Computed values

Q: What does RPBE give for GaP [R-3m]?
A: The bulk modulus is 65 GPa.
In the lab, GaP (F-43m) shows a bulk modulus of 88.7 GPa.

Task: estimate the DFT (PBEsol) result for rock-salt ZrN [Fm-3m].
Answer: volume 11.8 Å³/atom
Measurements on it find a volume of 11.99 Å³/atom (diffraction).

Q: What does rigid-ion Morse (force field) give for ZrSiO4 [F-43m] (ε_biax = -0.5% in the (110) plane) (remark: without LO-TO splitting)?
A: The top optical phonon is 1080 cm-1.
As measured, unstrained ZrSiO4 (zircon, tetragonal, I41/amd) has a highest zone-centre phonon of 1008 cm⁻¹ (Raman spectroscopy).

Q: What does DFT (PBEsol) give for AgAlO2 [Pna21]?
A: The lattice constant a is 5.351 Å, the lattice constant b is 6.894 Å, the lattice constant c is 5.447 Å, the density is 5.516 g/cm³, the mean distance to the nearest neighbour is 1.898 Å and the shortest distance from Ag to its first shell of neighbours is 2.297 Å.
Experiment gives AgAlO2 (Pna21) a = 5.431, b = 6.98, c = 5.375 Å (diffraction, on the paper's own axes).

Q: What does PBEsol+D3 give for orthorhombic tridymite (SiO2) [C2221] (+1.5% uniaxial strain along [100], other dimensions held)?
A: The calculated smallest direct gap is 5.995 eV.
Experiment gives unstrained SiO2 (P42/mnm) an optical gap of 8.75 eV (single crystal, 290 K, optical absorption threshold).

Task: estimate the CHGNet 0.3.0 (machine-learned potential) result for calcite-type ScBO3 [R-3c] (ε_biax = +2% in the (11-20) plane).
Answer: energy relative to the unstrained cell 6.010 meV/atom and mean in-plane stress, positive in tension 4.646 GPa

Task: estimate the DFT (PBE) result for Tl2VCS [P-6m2] (spin polarization neglected).
Answer: density of states within about 0.4 eV of the Fermi level 0.587 states/eV per atom

Task: estimate the DFT (PBEsol) result for HfZr2TiO8 [C222] (ε_biax = +1% in the (001) plane) (remark: doubtful).
Answer: hole mass (harmonic mean over directions) 2.905 m_e